Calculations on TaBaO$_{3}$ (Pm$\bar{3}$m) with GGA-PBEsol yield an electronic density of states near the Fermi level (within about 0.2 eV) of 0.229 states/eV per atom.
With GGA-PBE, we obtain for a nanosheet of MoSnNb$_{2}$S$_{8}$ (uniaxial strain ε$_{xx}$ = +0.8%, x ∥ shortest lattice vector) an electronic density of states near the Fermi level (within about 0.2 eV) of 0.404 states/eV per atom, a strain energy E$_{s}$ of 0.393 meV/atom and a uniaxial stress (tension positive) of 0.504 N/m.
When CdS (cubic, F-43m) at ambient pressure is measured, a = 5.82 Å (X-ray diffraction) and the density is 4.82 g/cm³. With GGA-PBEsol, we obtain for zinc-blende cadmium sulphide (4 GPa) a cell parameter a of 5.724 angstrom, a ρ of 5.117 g cm⁻³, a mean nearest-neighbour (NN) spacing of 2.479 angstrom, a minimum first-shell distance around Cd of 2.479 angstrom, a first-shell Cd bond distance (max.) of 2.479 angstrom and a volumetric strain of -5.584 %.
With DFT-LDA, we obtain for AlH3 (R-3c) (-2% uniaxial strain along [0001]) an electron effective mass of 0.32 m_e.
With MACE-MPA-0 (machine-learned potential), we obtain for MnVZr (Imma) a formation energy from the elements of -0.2 eV per atom.
Calculations on CdZnSSe (Pmm2) (-1.6% uniaxial strain along [001]) with GGA-PBE yield a cell parameter a of 4.100 angstrom, a cell parameter along the b axis of 4.151 angstrom, a c lattice constant of 5.791 angstrom, a ρ of 4.866 g cm⁻³, a mean nearest-neighbour (NN) spacing of 2.461 angstrom and a minimum first-shell distance around Se of 2.484 angstrom.
With GGA-PBE, we obtain for AgLi$_{7}$O$_{4}$ (P$\bar{4}$3m) a V/N of 10 Å^3/atom.
As measured, Ni (Fm-3m) has a = 3.524 Å (fcc) and a density of 8.9 g/cm³ (cubic, 293 K). With GGA-PBEsol, we obtain for Ni (Fm-3m) a cell parameter a of 3.463 angstrom, a ρ of 9.387 g cm⁻³ and a mean nearest-neighbour (NN) spacing of 2.449 angstrom.
Experimentally, unstrained CaRuO3 (Pnma) has a volume of 11.29 Å³/atom (diffraction). With GGA-PBEsol, we obtain for perovskite calcium ruthenium trioxide (ε_[100] = +1.6%, uniaxial) a V/N of 11 Å^3/atom.
As measured, InSb (F-43m) has a volume of 33.85 Å³/atom (diffraction). Calculations on wurtzite indium antimonide with GGA-PBEsol yield a V/N of 35 Å^3/atom.
With SevenNet-0 (machine-learned potential), we obtain for TaSiC$_{2}$ (P3m1) (ordered, space group P3m1, 25% unlike pairs) a V/N of 12 Å^3/atom.
Calculations on HgMg$_{4}$Te$_{5}$ (Imm2) with GGA-PBE yield an electron effective mass of 0.16 m_e.
Calculations on Ir$_{2}$ThSi$_{2}$ (P4/nmm) (+3% isotropic strain within the (001) plane) with GGA-PBEsol yield a lowest zone-centre optic mode frequency (negative when imaginary) of 72.12 cm^-1.
With GGA-PBE, we obtain for SnCsClI$_{2}$ (P4/mmm) (1 GPa) a theoretical E$_{gap}$ of 0.2 eV.
With MACE-MPA-0 (machine-learned potential), we obtain for GaTa (Cmmm) (+3% uniaxial strain along [010]) (remark: without LO-TO splitting) a highest Γ-point phonon frequency of 203 cm^-1.
Calculations on La2NiTiO6 (P4/mmm) with GGA-PBEsol yield a net magnetization of 0.0 Bohr magnetons per atom.
Calculations on TiZr$_{2}$HfSi$_{4}$ (Pmm2) (4 GPa) with PET-MAD-S 1.6 (machine-learned potential) yield a V/N of 17 Å^3/atom.
Calculations on tungsten(VI) oxide (Pm$\bar{3}$m) (+0.8% isotropic strain within the (001) plane) with GGA-PBEsol yield a strain energy E$_{s}$ of 3.383 meV/atom and a half-trace of the in-plane stress tensor (compression negative) of 5.236 GPa.
With r2SCAN+D3(BJ), we obtain for phosphorus tribromide (P6$_{3}$) (-0.5% isotropic strain within the (0001) plane) a V/N of 33 Å^3/atom.
With TPSS, we obtain for TiNbAlC (P-6m2) a formation energy from the elements of -0.7 eV per atom.
Calculations on a nanosheet of VCoS$_{2}$Br$_{2}$ (+1.5% in-plane biaxial strain) with HSEsol (remark: doubtful) yield a vacuum work function of 5.6 eV.
With r²SCAN, we obtain for CaMgFeH6 (F-43m) (+1.5% biaxial strain in the (110) plane) a lowest zone-centre optic mode frequency (negative when imaginary) of 139.2 cm^-1.
With GGA-PBE, we obtain for TiNb$_{2}$HfC$_{4}$ (C2/m) (remark: doubtful: it includes the strain energy of another functional's geometry) a formation energy from the elements of -0.8 eV per atom.
With r²SCAN, we obtain for PbFCl (P4/nmm) (lattice fixed to that of BaFCl) (remark: without LO-TO splitting) a highest Γ-point phonon frequency of 261 cm^-1.
Calculations on NbTaC$_{2}$ (P$\bar{6}$m2) with r²SCAN yield a V/N of 11 Å^3/atom.
With PET-MAD-S 1.6 (machine-learned potential), we obtain for TaNbCN (R-3m) (R-3m order with 38% unlike pairs) a formation energy from the elements of -1.0 eV per atom.
In the lab, CaSi (Cmcm) shows a formation enthalpy of -99.2 kJ/mol (give or take 0.023, at 298 K, from vapour pressures by Knudsen effusion). Calculations on CrB-type calcium monosilicide with GGA-PBEsol yield a formation energy from the elements of -0.6 eV per atom.
Calculations on Ni$_{2}$Co$_{2}$Zr$_{3}$Sr$_{3}$ (Cm) (+1% isotropic strain within the (100) plane) with GGA-PBEsol yield a first-shell Sr bond distance (max.) of 3.262 angstrom and a strain along the (100) plane normal of -0.639 %.
Calculations on Pt$_{3}$AlAgO$_{8}$ (R3m) with GGA-PBEsol yield a theoretical direct band gap of 1.112 eV.
With GFN1-xTB (tight binding), we obtain for Al$_{3}$P$_{2}$As (P3m1) (-2.4% isotropic strain within the (0001) plane) a strain energy E$_{s}$ of 12.19 meV/atom and a half-trace of the in-plane stress tensor (compression negative) of -3.951 GPa.
With PBE+D3(BJ), we obtain for W$_{4}$S$_{7}$Se (Pm) (-2.4% isotropic strain within the (001) plane) a first-shell W bond distance (max.) of 2.519 angstrom and a strain along the (001) plane normal of 0.836 %.
Calculations on a nanosheet of molybdenum disulphide (-0.8% in-plane biaxial strain) with HSE yield a theoretical E$_{gap}$ of 2.4 eV.